First-principles data

Task: estimate the PBE+D3(BJ) result for TiSnS3Se (space group P3m1).
Answer: energy of formation -0.87 eV per atom

Q: What does DFT-LDA give for SiGe (space group P3m1) (+1% uniaxial strain along [1-100], other dimensions held)?
A: The mean distance to the nearest neighbour is 2.380 Å, the shortest distance from Ge to its first shell of neighbours is 2.383 Å and the longest distance from Ge to its first shell of neighbours is 2.448 Å.

Task: estimate the r²SCAN result for TiNbGe2 (space group Cmmm) (at 10 GPa).
Answer: longest distance from Ti to its first shell of neighbours 2.549 Å and change in volume -6.194 %

Q: What does WC give for AlIn₂Ga₃N₆ (space group Cm)?
A: The mean electron mass is 0.12 electron masses.

Task: estimate the PET-OMat-S (machine-learned potential) result for RuSi2 (space group Fm-3m) (remark: doubtful: the cell is unstable against strain in DFT).
Answer: shear modulus (Hill average) 43.76 GPa, Young's modulus (Hill average) 120.8 GPa, elastic constant C11 214.8 GPa, elastic constant C12 145.2 GPa and elastic constant C44 51.01 GPa

Task: estimate the MACE-MPA-0 (machine-learned potential) result for HfSnO₄ (space group I4₁/a).
Answer: energy of formation -2.68 eV per atom

Q: What does PW91 give for cubic perovskite LaFeO₃?
A: The net moment is 0.57 μB per atom.
Measurements on LaFeO3 (orthorhombic perovskite, Pnma) find a saturation moment per atom of 0.0088 μB (single crystal, in a saturating field, weak ferromagnetic moment of canted antiferromagnet, bulk).

Q: What does PET-OMat-S (machine-learned potential) give for PbSi₂C₃ (space group P6₃mc) ((11-20)-plane biaxial strain: -3%)?
A: The volume is 12.4 Å³ per atom.

Q: What does GGA-PBE give for Ti₄Al₂CN (space group P-3m1) (under biaxial strain of +2.25% in the (0001) plane, other dimensions fixed)?
A: The mean distance to the nearest neighbour is 2.313 Å, the shortest distance from C to its first shell of neighbours is 2.127 Å and the longest distance from C to its first shell of neighbours is 2.127 Å.

Q: What does GGA-PBE give for TaMo₂CrN₄ (space group P3m1) (remark: doubtful)?
A: The density of states within about 0.2 eV of the Fermi level is 0.397 states/eV per atom.

Q: What does GGA-PBE give for B3PAsSb (space group P3m1)?
A: The calculated band gap is 0.43 eV.

Q: What does HSE03 give for Pb₃STe₂ (space group I4/mmm) ((001)-plane biaxial strain: -0.8%)?
A: The calculated smallest direct gap is 0.531 eV.

Q: What does GGA-PBE give for ZnSnAs₂ (space group P-4m2)?
A: The volume is 26.2 Å³ per atom.
Experimentally, ZnSnAs2 (I-42d) has a volume of 25.04 Å³/atom (diffraction).

Q: What does SevenNet-l3i5 (machine-learned potential) give for BiRuO3 (space group R3c)?
A: The lowest optical phonon at the zone centre (negative if imaginary) is 80.08 cm⁻¹.

Q: What does rev-vdW-DF2 give for ordered W₀.₂₅Mo₀.₇₅O₃ (space group Pm) ((001)-plane biaxial strain: +1.5%)?
A: The hole mass (harmonic mean over directions) is 1.808 m_e, the energy relative to the unstrained cell is 4.258 meV/atom and the mean in-plane stress, positive in tension is 3.543 GPa.

Q: What does GLLB-SC give for GeBi₄Te₇ (space group P-3m1)?
A: The calculated smallest direct gap is 0.808 eV.
When GeBi4Te7 (P-3m1) is measured, the band gap is 0.17 eV (layered, alternating Bi2Te3 quintuple and GeBi2Te4 septuple layers, PbBi4Te7 type, single crystal, 23 K, ARPES).

Q: What does PET-OMat-S (machine-learned potential) give for NaLaPt₁₀ (space group P6/mmm)?
A: The volume is 18.7 Å³ per atom.

Task: estimate the rVV10 result for a sheet of GeS.
Answer: calculated band gap 1.74 eV

Q: What does r²SCAN give for YAgGe (space group P-62m) (uniaxially strained by -2% along [11-20])?
A: The energy relative to the unstrained cell is 3.566 meV/atom and the uniaxial stress, positive in tension is -2.705 GPa.

Task: estimate the GGA-PBEsol result for Ga3AlAs4 (space group Amm2) (at 1.5 GPa).
Answer: hole mass (harmonic mean over directions) 0.118 m_e

Task: estimate the rSCAN result for a sheet of ZrSn3S8 (+2.4% biaxial strain in its plane).
Answer: hole mass (harmonic mean over directions) 0.425 m_e

Task: estimate the GGA-PBE result for Pb2TiHfO6 (space group P4/mmm) (remark: doubtful).
Answer: mean electron mass 0.74 electron masses

Task: estimate the r²SCAN result for a sheet of AlSe (+1.5% uniaxial strain along a shortest lattice vector).
Answer: electron affinity 3.42 eV

Q: What does MACE-MPA-0 (machine-learned potential) give for ordered Hf₀.₅Zr₀.₅Mo₂ (space group F-43m) (pressure: 5 GPa)?
A: The volume is 17.6 Å³ per atom.

Q: What does GGA-PBEsol give for YAlTaNbO₈ (space group P2) (+2% strain along [010], no Poisson relaxation)?
A: The hole mass (harmonic mean over directions) is 1.957 m_e, the energy relative to the unstrained cell is 3.019 meV/atom and the uniaxial stress, positive in tension is 4.226 GPa.

Task: estimate the GFN1-xTB (tight binding) result for ordered In₀.₇₅Al₀.₂₅N (space group P3m1).
Answer: bulk modulus 80 GPa

Task: estimate the r²SCAN result for ZrTi₂TaVN₅ (space group Imm2).
Answer: density of states within about 0.2 eV of the Fermi level 0.448 states/eV per atom, spin polarisation near the Fermi level 14.76 % and largest spin moment on one atom 1.783 μB

Q: What does GGA-PBE give for MgSiN₂ (space group R3m) ((0001)-plane biaxial strain: -1.5%)?
A: The volume is 10.8 Å³ per atom.

Q: What does MACE-MPA-0 (machine-learned potential) give for ordered Hg₀.₇₅Zn₀.₂₅S₀.₅Se₀.₅ (space group Cm)?
A: The lowest optical phonon at the zone centre (negative if imaginary) is 21.66 cm⁻¹.

Task: estimate the AM05 result for hexagonal GaP ((0001)-plane biaxial strain: -1%).
Answer: hole mass (harmonic mean over directions) 0.249 m_e
In experiments on unstrained GaP (F-43m), the hole mass is 0.5 m_e (mean value).

Q: What does GW (G0W0@LDA) give for cubic diamond (C)?
A: The calculated smallest direct gap is 7.340 eV.
Experimentally, C (Fd-3m) has a smallest direct gap of 7.12 eV (diamond, natural diamond, onset of direct absorption, optical absorption).

Q: What does PET-OMat-S (machine-learned potential) give for Li₂SrGa₂ (space group I4/mmm)?
A: The shear modulus (Hill average) is 13.68 GPa, the Young's modulus (Hill average) is 35.96 GPa, the elastic constant C11 is 70.55 GPa, the elastic constant C12 is 0.63 GPa, the elastic constant C13 is 22.01 GPa and the elastic constant C33 is 61.35 GPa.